Calculated properties

When CuAu-ordered Ga2PAs (+1.5% biaxial strain in the (001) plane) is calculated with PBE0@PBE, the computed min. direct gap is 2.346 eV. Measurements on GaP0.5As0.5 (alloy, F-43m) find a smallest direct gap of 2.04 eV (polycrystal, 1e+17 carriers per cm³, 300 K, electroreflectance).

When rock-salt SrO (at 3 GPa) is calculated with PBE0@PBE, the computed min. direct gap is 5.801 eV. Experiment gives SrO (NaCl type, Fm-3m) at ambient pressure a smallest direct gap of 5.79 eV (single crystal, 2 K, direct gap at X point).

We ran HSE06@PBE on SnSiO4 (space group Cmmm) and found that its computed min. direct gap is 4.038 eV.

When Zn2MgSe2Te (space group P3m1) is calculated with PBE+D3(BJ), the computed min. direct gap is 0.845 eV.

When rutile SnO2 (+3% biaxial strain in the (001) plane) is calculated with HSE06@PBE, the computed min. direct gap is 2.436 eV. As measured, unstrained SnO2 (tetragonal, P42/mnm) has a band gap of 3.6 eV.

We ran HSE06@PBE on TaRb3O8 (space group I-42m) and found that its computed min. direct gap is 5.739 eV.

When Al2GaP3 (space group I-4m2) (+1.6% uniaxial strain along [001], other dimensions held) is calculated with PBE0@PBE (remark: doubtful: the k-mesh, or the interpolation on it, may be too coarse), the computed min. direct gap is 3.305 eV.

We ran PW91 on cristobalite-type BPO4 (at 4.5 GPa) and found that its computed min. direct gap is 8.141 eV.

We ran GW (G₀W₀@PBE) on Be2C (space group Fm-3m) and found that its computed min. direct gap is 5.282 eV.

We ran HSE06@PBE on RbLaO2 (space group R-3m) (at 5 GPa) and found that its computed min. direct gap is 4.759 eV.

When AlScN2 (space group P-4m2) (-2.4% biaxial strain in the (001) plane) is calculated with PBE0, the computed min. direct gap is 5.111 eV.

When AlB2N2P (space group P3m1) (+0.75% biaxial strain in the (0001) plane) is calculated with LAK, the computed min. direct gap is 1.911 eV.

We ran GGA-PBE on Li3As (space group P63/mmc) (on the lattice of Li3P) and found that its computed min. direct gap is 2.078 eV.

We ran HSE06@PBE on YNaO2 (space group R-3m) and found that its computed min. direct gap is 6.094 eV.

When 6H-SiC (space group P63mc) (+1.6% uniaxial strain along [0001], other dimensions held) is calculated with BLYP, the computed min. direct gap is 3.393 eV. In experiments on unstrained SiC (3C, F-43m), the smallest direct gap is 6.0 eV (298 K).

When LaSF (space group P4/nmm) (+3% biaxial strain in the (001) plane) is calculated with GGA-PBEsol, the computed min. direct gap is 1.459 eV. In the lab, unstrained LaSF (P4/nmm) shows a band gap of 2.71 eV (powder, diffuse reflectance).

We ran GW (G₀W₀@PBE) on hexagonal InGaO3 (space group P63/mmc) (at 6 GPa) and found that its computed min. direct gap is 3.474 eV. When InGaO3 (β-Ga2O3 type, C2/m) at ambient pressure is measured, the band gap is 3.3 eV (approximate).

We ran GGA-PBEsol on Mg3ZnO4 (space group P4/mmm) (-0.8% biaxial strain in the (001) plane) and found that its computed min. direct gap is 3.590 eV.

When rock-salt RbCl is calculated with WC, the computed min. direct gap is 5.005 eV. In the lab, it shows a band gap of 8.2 eV (rocksalt, 80 K, direct, Γ15(3/2)-Γ1 interband threshold, optical absorption).

When PtScSb (space group F-43m) (on the lattice of ScNiSb) is calculated with DFT-LDA, the computed min. direct gap is 2.032 eV.

When PtRb2C2 (space group P-3m1) (on the lattice of Cs2PtC2) is calculated with GGA-PBEsol, the computed min. direct gap is 0.923 eV.

When Na2O (space group Fm-3m) is calculated with HSE06@PBE, the computed min. direct gap is 3.508 eV.

We ran GGA-PBEsol on zinc-blende CdTe (at 3 GPa) and found that its computed min. direct gap is 0.832 eV. As measured, CdTe (zinc blende, F-43m) at ambient pressure has a band gap of 1.5 eV.

We ran GLLB-SC on half-Heusler PtTiGe and found that its computed min. direct gap is 2.323 eV.